At the DFT (PBE) level, willemite-II trisilicon tetranitride (+3% biaxial strain in (001), no Poisson relaxation) shows a calculated band gap of 3.78 eV. When unstrained Si3N4 (amorphous) is measured, the band gap is 5.0 eV (298 K).
At the PBE0 level, ordered Ge₀.₂₅Si₀.₇₅O₂ (C2) shows a calculated band gap of 7.33 eV.
According to DFT (PBEsol), Ca₂InSbO₆ (P4/mmm) has a calculated band gap of 0.29 eV. As measured, Ca2InSbO6 (P21/c) has a band gap of 4.5 eV (powder, diffuse reflectance).
According to GW (G0W0@PBEsol), Y₃AlN₄ (Pm) has a calculated band gap of 2.48 eV.
At the DFT-LDA level, ordered Hf₀.₅Zr₀.₅O₂ (Pc) (+2.25% biaxial strain in (010), no Poisson relaxation) shows a calculated band gap of 3.69 eV.
According to HSE06 hybrid DFT, ScInTiSiO₇ (P1) has a calculated band gap of 5.21 eV.
At the PBE+D3(BJ) level, ordered Mo₀.₅W₀.₅STe (P6̄m2) (+1.5% biaxial strain in (0001), no Poisson relaxation) shows a calculated band gap of 0.00 eV.
According to HSE06 hybrid DFT, ordered Ba₀.₅Ca₀.₅TiO₃ (Pmm2) has a calculated band gap of 3.59 eV.
At the LAK level, Mg2CdZnO4 (P4/mmm) (+1% biaxial strain in the (110) plane) shows a calculated band gap of 1.15 eV.
At the MS2 level, strontium zirconium oxide (Pnma) (+0.75% uniaxial strain parallel to [010]) shows a calculated band gap of 4.13 eV.
At the DFT-LDA level, hexagonal cadmium(II) sulfide (-0.8% biaxial strain parallel to (0001)) shows a calculated band gap of 0.81 eV. Experimentally, unstrained CdS (P63mc) has a band gap of 2.4 eV (bulk).
According to HSE06 hybrid DFT, NaBiTe₂ (I4₁/amd) has a calculated band gap of 0.76 eV.
At the GW (G0W0@PBE) level, ordered Sn₀.₂₅Ge₀.₂₅Si₀.₅O₂ (Pm) (-2% biaxial strain parallel to (010)) shows a calculated band gap of 4.41 eV.
According to B3LYP, Lu₃CuS₃Te₂ (P6̄2m) has a calculated band gap of 2.69 eV.
At the DFT (PBEsol) level, ordered Sn₀.₃₇₅Ge₀.₆₂₅ (Pm) (strained +3% in shear between [100] and [010]) shows a calculated band gap of 0.00 eV.
According to DFT-LDA, ordered Zr₀.₅Hf₀.₂₅Ti₀.₂₅O₂ (P1) (-0.5% biaxial strain parallel to (100)) has a calculated band gap of 2.83 eV.
At the DFT (PBEsol) level, FePdGeSi (P21) (on the lattice of FeNiGeSi) shows a calculated band gap of 0.00 eV.
At the HSE06@PBE level, Cd₃SSe₂ (Cm) (-1.5% uniaxial strain parallel to [001]) shows a calculated band gap of 1.55 eV.
At the HSEsol level, perovskite caesium calcium chloride (+3% biaxial strain parallel to (110)) shows a calculated band gap of 6.30 eV.
At the DFT (PBEsol) level, lithium metathioborate (R3m) shows a calculated band gap of 0.77 eV.
At the PBE+SOC level, B2 YZn (Pm-3m) shows a calculated band gap of 0.00 eV. As measured, it has a band gap of 0 eV (a metal, no gap).
According to PBE+D3(BJ), LiHS (Pmc21) has a calculated band gap of 3.41 eV.
According to B3LYP+D3(BJ), ScGaO₃ (R32) (+1.2% biaxial strain parallel to (0001)) has a calculated band gap of 5.50 eV.
According to PBE0, CdZnGa4O8 (F-43m) (on the lattice of CdZnAl4O8) has a calculated band gap of 5.06 eV.